SCAN predicts that CuNb3O8 (P2_1/c, No. 14) has an enthalpy of formation of -2.6 eV/atom.

Measurements on W10O29 (P2/m) find a formation enthalpy of -16200 kJ/mol for W20O58 (monoclinic). BEEF-vdW, with its ensemble's spread predicts that W10O29 (P2/m, No. 10) has an enthalpy of formation of -2.1 eV/atom.

HSEsol gives potassium hexaboride (Pm-3m, No. 221) an enthalpy of formation of 0.0 eV/atom.

Experiment gives BAs (F-43m) a = 4.777 Å (cubic, 298 K). LAK gives cubic boron arsenide a lattice constant a of 4.826 Å.

As measured, MgO (Fm-3m) has a longitudinal speed of sound of 9.67 km/s (rock salt, 300 K, Hill average of single-crystal constants, ultrasonic pulse), a transverse speed of sound of 6.051 km/s (rock salt, 298 K, Hill average of single-crystal elastic constants, ultrasonic pulse) and a Debye temperature of 946 K (calorimetric, low-temperature limit). BEEF-vdW predicts that rock salt magnesium oxide has a longitudinal sound speed c_l of 9.43 km/s, a transverse sound velocity v_t of 5.86 km/s and a Debye temperature T_D of 895 K.

Experiment gives CuCrO2 (R-3m) a bulk modulus of 156 GPa (delafossite, rhombohedral, powder, high-pressure XRD). vdW-DF-cx, Reuss's bound, as under hydrostatic pressure gives cuprous chromite (R-3m, No. 166) a bulk modulus K of 133 GPa.

In experiments on LiCl (Fm-3m), the shear modulus is 19.26 GPa (rock salt, 295 K, Hill average of measured single-crystal constants, ultrasonic pulse), the Young's modulus is 47.97 GPa (NaCl structure, polycrystal, 298 K, Voigt-Reuss-Hill average of single-crystal constants, from single-crystal elastic constants), the Poisson's ratio is 0.248 (rock salt, 295 K, Hill average of measured single-crystal constants, ultrasonic pulse), the C11 is 48.3 GPa (300 K) and the C12 is 22.8 GPa (rock-salt, single crystal, 298 K). AM05 gives rock salt lithium chloride (Fm-3m, No. 225) a shear modulus (isotropic average) of 21.1 GPa, an E (polycrystalline average) of 51.5 GPa, a polycrystalline Poisson's ratio ν of 0.220, an elastic stiffness coefficient c11 of 53.3 GPa, an elastic stiffness coefficient c12 of 19.4 GPa and an elastic stiffness coefficient c13 of 19.4 GPa.

Measurements on CaGa2O4 (Pna21) find a = 10.189, b = 7.725, c = 9.032 Å (diffraction, on the paper's own axes). HSE06+D3 predicts that calcium gallate (Pna2_1, No. 33) has a lattice constant a of 10.274 Å, a cell length b of 7.645 Å and a c of 9.073 Å.

r²SCAN predicts that Ti4Ni2O (Fd-3m) has an elastic stiffness coefficient c33 of 300 GPa, an elastic stiffness coefficient c44 of 101 GPa and an elastic stiffness coefficient c66 of 101 GPa.

In experiments on Na2Ga2GeS6 (Fdd2), the band gap is 3.29 eV (orthorhombic). BEEF-vdW gives Na2Ga2GeS6 (Fdd2, No. 43) a calculated direct gap E_g^dir of 2.60 eV.

Experimentally, NaBa4Sb3O12 (Im-3m) has a static permittivity of 14.8 (cubic, at 1 MHz). B3LYP predicts that NaBa4Sb3O12 (Im-3m, No. 229) has a static dielectric constant κ of 34.

In the lab, SrMgF4 (P21) shows a volume of 13.31 Å³/atom (298 K, diffraction). r²SCAN+D4 gives strontium magnesium fluoride (P2_1, No. 4) a V/N of 13 Å³ per atom.

Experiment gives SiAs2 (Pa-3) a volume of 18.21 Å³/atom (diffraction). GGA-PBEsol predicts that pyrite-type SiAs2 (Pa-3) has a V/N of 18 Å³ per atom.

vdW-DF-cx gives L12 scandium trialuminide a V/N of 17 Å³ per atom.

HSEsol predicts that thortveitite-type manganese pyrophosphate (C2/m, No. 12) has a calculated direct gap E_g^dir of 5.28 eV.

optB88-vdW predicts that CsCl-type IrAl has a V/N of 14 Å³ per atom.

r²SCAN+U predicts that orthorhombic gadolinium orthoferrite (remark: with HSE06's ε∞) has a maximum phonon frequency at Γ with the non-analytical term correction of 651 1/cm.

As measured, Cd3As2 (I41/acd) has a = 12.633, c = 25.427 Å (low-temperature tetragonal, ordered defect antifluorite, single crystal, 100 K, single-crystal X-ray diffraction). PBE0 predicts that α-cadmium arsenide (I4_1/acd, No. 142) has a lattice constant a of 12.818 Å and a c of 25.397 Å.

Measurements on CrAs (Pnma) find an ordered moment of 1.7 μB (MnP type, for Cr, double-helical magnetic order). PBE0 predicts that chromium arsenide (Pnma, No. 62) has a spin magnetic moment of Cr of 3.08 μB and a spin magnetic moment of As of 0.00 μB.

As measured, C (Fd-3m) has a volume of 5.67 Å³/atom (313 K, diffraction). PBEsol, at 300 K with vibrations, on the crystal relaxed again in that gives diamond (carbon) a V/N of 6 Å³ per atom.

As measured, KBiSe2 (R-3m) has a volume of 30.22 Å³/atom (298 K, diffraction). BEEF-vdW gives α-NaFeO2-type KBiSe2 a V/N of 32 Å³ per atom.

RPBE predicts that K3Cu3Th2S7 (Cmcm) has an enthalpy of formation of -1.3 eV/atom.

HSE gives La3CuO2S3 (Pnma, No. 62) (at the r²SCAN equilibrium geometry) a calculated direct gap E_g^dir of 1.83 eV.

When CdSiO3 (P21/c) is measured, the volume is 12.62 Å³/atom (293 K, diffraction). revPBE gives monoclinic cadmium metasilicate a V/N of 14 Å³ per atom.